According to HSE06, Ga4B3P7 in Cm, #8 has a computed largest energy gap near the Fermi level of 1.348 eV and a computed HOMO-LUMO energy gap ΔEHL of 1.348 eV.

At the PBEsol level, ScAg2ZnF7 in Imm2, #44 shows a computed largest energy gap near the Fermi level of 1.775 eV and a computed HOMO-LUMO energy gap ΔEHL of 1.775 eV.

According to r2SCAN+D3(BJ)-ATM, Rb substituting for Ba in Ba3W2O9 in R-3c (1 in 6) has a computed largest energy gap near the Fermi level of 3.268 eV and a computed HOMO-LUMO energy gap ΔEHL of 0.850 eV.

At the HSE12 level, a N_O center (4-fold site) in zinc orthosilicate (Zn2SiO4) in P-3m1, #164 (6.25% N) shows a computed largest energy gap near the Fermi level of 3.465 eV, a computed HOMO-LUMO energy gap ΔEHL of 0.000 eV, a net spin magnetic moment per cell of 1 Bohr magnetons and a largest local spin magnetic moment μ_spin of 0.495 Bohr magnetons. As measured, undoped Zn2SiO4 (willemite, R-3) has a band gap of 5.4 eV.

According to vdW-DF2, SrVSi2O7 in Cmcm (remark: doubtful) has a computed largest energy gap near the Fermi level of 2.051 eV.

According to r²SCAN, a neutral Si_Ge center (site 5 of 12) in ordered Ge0.75Si0.25 in Cm, #8 (64-atom cell) has a computed largest energy gap near the Fermi level of 0.712 eV and a computed HOMO-LUMO energy gap ΔEHL of 0.712 eV.

According to HSE06, a neutral Ca interstitial in SrCaO2 in P4/mmm (32-atom cell) (remark: doubtful: the moment doesn't fit the electron count, so bands are partly filled on this k-mesh) has a computed largest energy gap near the Fermi level of 4.018 eV, a computed HOMO-LUMO energy gap ΔEHL of 0.000 eV, a net spin magnetic moment per cell of 1 Bohr magnetons and a largest local spin magnetic moment μ_spin of 0.082 Bohr magnetons.

At the HSE06+D3(BJ) level, Sn5S6Se4 in Cm shows a computed largest energy gap near the Fermi level of 1.553 eV and a computed HOMO-LUMO energy gap ΔEHL of 1.553 eV. As measured, SnS1.2Se0.8 (alloy, P-3m1) has an optical gap of 1.71 eV (300 K, piezoreflectance).